1. SnGeSe₄ (space group No. 12), +1.5% biaxial strain parallel to (100), zero out-of-plane strain: rVV10 strain-induced change in total energy 4.343 meV/atom, mean in-plane normal stress in the tension-positive convention 1.778 GPa
2. Pt₄AgTiCu₄ (space group No. 47): OFR2 average DOS within approximately ±0.2 eV of the Fermi level 0.504 states/eV per atom
3. MgGeO₃ (magnesium metagermanate) (space group No. 155): hybrid DFT (HSE06) calculated bandgap 4.95 eV [experiment: MgGeO3 (Pbca): optical gap 5.68 eV (polycrystal, 295 K, diffuse reflectance)]
4. Sc2MoAl2Ga (space group C2/m): DFT (LDA) average DOS within approximately ±0.2 eV of the Fermi level 0.757 states/eV per atom
5. CaCo₂SiGa (space group No. 107), fixed CaCo₂SiSb cell: DFT (r2SCAN) mean NN distance 2.456 angstrom, Ga-site bond length averaged over the 4 nearest neighbours 2.364 angstrom
6. Y₂ZrP₃ (space group No. 139): r²SCAN+SOC average volume per atom 21.2 Å3/atom
7. Tl₃VSe₃S (space group No. 160): DFT-PBEsol average volume per atom 27.5 Å3/atom
8. Cd7S4Te3 (space group Imm2): DFT (r2SCAN) average volume per atom 29.2 Å3/atom